First-principles data

1. Al3Ga3N5P (P3m1, No. 156), Pb(Al) center (site 2 of 3), 1/9 substitution: DFT-PBEsol substitution energy E_sub 4.77 eV
2. Sn (Fm-3m): WC density of states within about 0.2 eV of the Fermi energy 0.546 states/eV per atom, average band velocity magnitude at E_F 14.49 10⁵ m/s
3. HfSeTe, I(Te) center in a sheet, doped with 14.3% iodine: DFT-PBEsol vertical height h between the lowest and highest atoms 3.417 Å, doped-site bond distance d_avg, averaged over the 3 nearest neighbours 2.949 Å, relative variation of the area per atom -1.412 %
4. Cu3Al (Pmmn), Zn substituting for Al, 25% Zn: DFT-PBE lattice parameter a 4.242 Å, length of lattice vector b 5.211 Å, c-axis length 4.506 Å, doped-site bond distance d_avg, averaged over the 12 nearest neighbours 2.607 Å, relative change in mean atomic volume -0.169 %
5. ScLaSb (I4/mmm, No. 139): MACE-MPA-0 (machine-learned potential) E_form -0.89 eV atom⁻¹
6. Cu2O (Pn-3m), (111) surface, 10.0 Å film: DFT-PBE E_surf 0.74 J m-2
7. gallium monotelluride (GaTe) (I4/mcm, No. 140): DFT-PBEsol volume per atom 26.3 A^3/atom; vs experiment: GaTe (C2/m): volume = 29.94 Å³/atom (diffraction)
8. ordered InAs0.25P0.75 (P-43m, No. 215): DFT-r2SCAN highest zone-center phonon frequency of the computed cell 315.3 cm^-1, ΔE_mix vs. F-43m InAs and F-43m InP 4.267 meV/atom
9. alpha-LiAlO2 (R-3m): DFT-PBEsol ⟨ε_∞⟩ 3.113, n_∞ (orientational average) 1.764, birefringence Δn (n_e − n_o) -0.053; vs experiment: LiAlO2 (orthorhombic, Pna21): refractive index = 1.604 (at 589 nm, least principal value)
10. HfZr3N4 (Pmmm), C substituting for N (site 3 of 3), 1 in 16: DFT-PBE substitution energy E_sub 1.30 eV
11. Al3B3N3SbP2 (P-62m, No. 189): DFT (LDA) (remark: doubtful: it includes the strain energy of another functional's geometry) ΔE_mix vs. P-6m2 AlBNP and P-6m2 AlBNSb -48.67 meV/atom
12. aluminium nitride (AlN) (F-43m, No. 216), (110)-oriented surface, film thickness 6.2 Å: RPBE theoretical bandgap energy 2.43 eV; vs experiment: bulk AlN (zinc blende, F-43m): band gap = 5.34 eV (indirect)
13. 4H-carborundum(10-10) slab, H-capped slab of thickness 8.0 Å: DFT-PBEsol EA 2.38 eV
14. aluminium (Al), (111)-oriented surface, film thickness 20.9 Å: MS2 density of states within about 0.2 eV of the Fermi energy 0.362 states/eV per atom
15. Al3As2Sb(11-20) slab (P3m1, No. 156), film thickness 8.3 Å: DFT-PBE theoretical bandgap energy 0.87 eV
16. dhcp metallic silver(0001) slab, film thickness 4.7 Å: RPBE (remark: doubtful: it includes the strain energy of another functional's geometry) E_surf 0.47 J m-2; vs experiment: Ag (Fm-3m): mean surface energy = 1.13 J/m² (solid-vapor interface)